Computed values

Al1 As4 Ga2 In1 (space group Pmm2), neutral As_In, 32-atom cell, from the pure elements
functional: LDA
remark: doubtful: it includes the strain energy of another functional's geometry
defect formation enthalpy ΔHf: 1.7 eV

Co1 Fe1 Sb2 Ti2 (space group P-4m2), neutral Co_Fe, 24-atom cell
functional: PBEsol+DMFT
largest lasting magnetic moment of any d shell in the paramagnetic regime: 1.184 Bohr magnetons
largest instantaneous d-shell magnetic moment: 1.916 Bohr magnetons

AlN (space group Fm-3m)
functional: SevenNet-0 (machine-learned potential)
bulk modulus K: 271 GPa
experimental value: bulk modulus = 221 GPa (rocksalt)

Ca4GaSb (space group P4/mmm), neutral Ca vacancy, 24-atom cell, from the pure elements
functional: HSE06
remark: doubtful: it includes the strain energy of another functional's geometry
defect formation enthalpy ΔHf: 1.8 eV

O4 Sn1 Sr2 (space group P42/ncm), Gd_Sr, 1 in 8
functional: CAM-B3LYP
calculated maximum gap around the Fermi energy: 4.749 eV
calculated energy gap between occupied and unoccupied states: 0.000 eV
experimental value: undoped O4 Sn1 Sr2 (Cmce): optical gap = 4.6 eV (roughly, at an unstated temperature, by optical absorption)

La1 Pd4 Sr3 (space group P4/mmm), neutral Sr_i, 32-atom cell
functional: r2SCAN
average DOS within approximately ±0.4 eV of the Fermi level: 0.403 states/eV per atom

Bi2 S3 Sb2 (space group R-3m), neutral Bi_Sb, 28-atom cell, from the pure elements
functional: r²SCAN+D4
defect formation enthalpy ΔHf: 0.0 eV

Ag2 Cd1 S3 Se1 Si1(010) surface (space group Cm), 15.7 Å film
functional: PBEsol
electron affinity: 4.6 eV

SrPd3Cu2 (space group P6/mmm)
functional: r2SCAN
a-axis length: 5.458 Å
unit-cell edge length c: 4.068 Å
D_calc: 8.446 g/cm³
average nearest-neighbor distance: 2.670 Å
mean nearest-neighbour (NN) distance of copper for a coordination number of 6: 2.573 Å

Sn2Si5 (space group P1), B substituting for Si (site 10 of 10), 1 in 20
functional: r²SCAN+SOC
average DOS within approximately ±0.4 eV of the Fermi level: 0.093 states/eV per atom

Ga2 Y1 Zn4(110) surface (space group Cmmm), 3.9 Å film
functional: r2SCAN
average nearest-neighbor distance: 2.591 Å
film thickness (nucleus to nucleus): 2.836 Å
smallest interatomic separation: 2.493 Å

In3 N1 Sb2 (space group I-4m2), Sn_In (next to 4 Sb), 1 in 15
functional: r2SCAN
a-axis length: 4.275 Å
unit-cell edge length c: 17.98 Å
average of the 4 shortest interatomic distances from the doping site: 2.782 Å
change in average atomic volume: 0.333 %

Au2 Yb1(110) surface (space group I4/mmm), 7.8 Å film
functional: HSE06
E_vac − EF: 3.4 eV

MgCd3Te4 (space group Cm)
functional: HSE06
calculated bandgap: 1.9 eV

H6 Li1 Na1 O12 Si4 (space group Cc)
functional: PBEsol
volume: 10 Å^3/atom

Hf1 Nb1 S8 Sn2 (space group P3m1), Sb_Sn (site 2 of 2), 1 in 6
functional: HSE06+D3(BJ)
substitution energy E_sub: 1.4 eV

Ca3 Hf1 Pd4 (space group P4/mmm), Ti_Hf, 1 in 4
functional: r2SCAN
a-axis length: 3.387 Å
unit-cell edge length c: 14.35 Å
average of the 8 shortest interatomic distances from the doping site: 2.746 Å
change in average atomic volume: -1.001 %

Sb3 Te2 (space group R-3m), neutral V_Sb (6-fold site), 65-atom cell
functional: PBEsol
average DOS within approximately ±0.4 eV of the Fermi level: 0.543 states/eV per atom

Ag1 Ba1 In1 P2(110) surface (space group C2/m), 8.1 Å film
functional: PBEsol
surface energy per unit area: 0.6 J/m2

Cd2 Mg1 O3(010) surface (space group Cc), 5.2 Å film
functional: r²SCAN+rVV10
electron affinity: 4.0 eV

Cd3 Mg1 Se1 Te3 (space group Amm2), Br_Se, 1 in 4
functional: PET-OMAD-S (machine-learned potential)
substitution energy E_sub: 0.0 eV

Cu2 Ge1 Hg1 S3 Te1(010) surface (space group Cm), 11.9 Å film
functional: r²SCAN+SOC
calculated direct gap Eg,dir: 0.856 eV

Cr1 V8(100) surface (space group I4/mmm), 8.8 Å film
functional: LDA
remark: doubtful: it includes the strain energy of another functional's geometry
surface energy per unit area: 2.9 J/m2

Hf1 Se8 Ti3 (space group P-3m1)
functional: LAK
remark: doubtful: it includes the strain energy of another functional's geometry
mixing enthalpy with respect to P-3m1 HfSe2 and P-3m1 TiSe2: 10.38 meV/atom

Ni3 W1 Zn2(101) surface (space group P4/mmm), 10.3 Å film
functional: MS0
average DOS within approximately ±0.2 eV of the Fermi level: 0.656 states/eV per atom

Ba1 Ga1 Ge1 H1(11-20) surface (space group P3m1), 8.6 Å film
functional: HSE06
electron affinity: 2.9 eV

O6 Ta2 V1 (space group Cm)
functional: PBEsol
total magnetic moment per atom: 0.3 μB/atom

CaMn2Bi2 (space group P-3m1), neutral Bi vacancy, 30-atom cell, from the pure elements
functional: rMS-RPBEl
remark: doubtful: it includes the strain energy of another functional's geometry
defect formation enthalpy ΔHf: 2.6 eV

C1 Mo2(10-10) surface (space group P-31m), 4.5 Å film
functional: r²SCAN+SOC
E_vac − EF: 4.2 eV
experimental value: C1 Mo2 (phase not stated): work function = 4.74 eV

H3 Nd1 O3 (space group P63/m), neutral V_Nd, 28-atom cell
functional: HSE06
total spin magnetic moment of the cell: 6 Bohr magnetons
maximum spin magnetic moment on a single atom: 2.234 Bohr magnetons

Li3 Ni2 O6 Sb1 (space group C2/m), neutral Li_Ni, 36-atom cell, from the pure elements
functional: HSE06
remark: doubtful: it includes the strain energy of another functional's geometry
defect formation enthalpy ΔHf: 0.3 eV

Hg1 Se1 Te1 Zn1 (space group P3m1), neutral Hg_Zn (next to 4 Te), 32-atom cell
functional: LDA
calculated energy gap between occupied and unoccupied states: 0.000 eV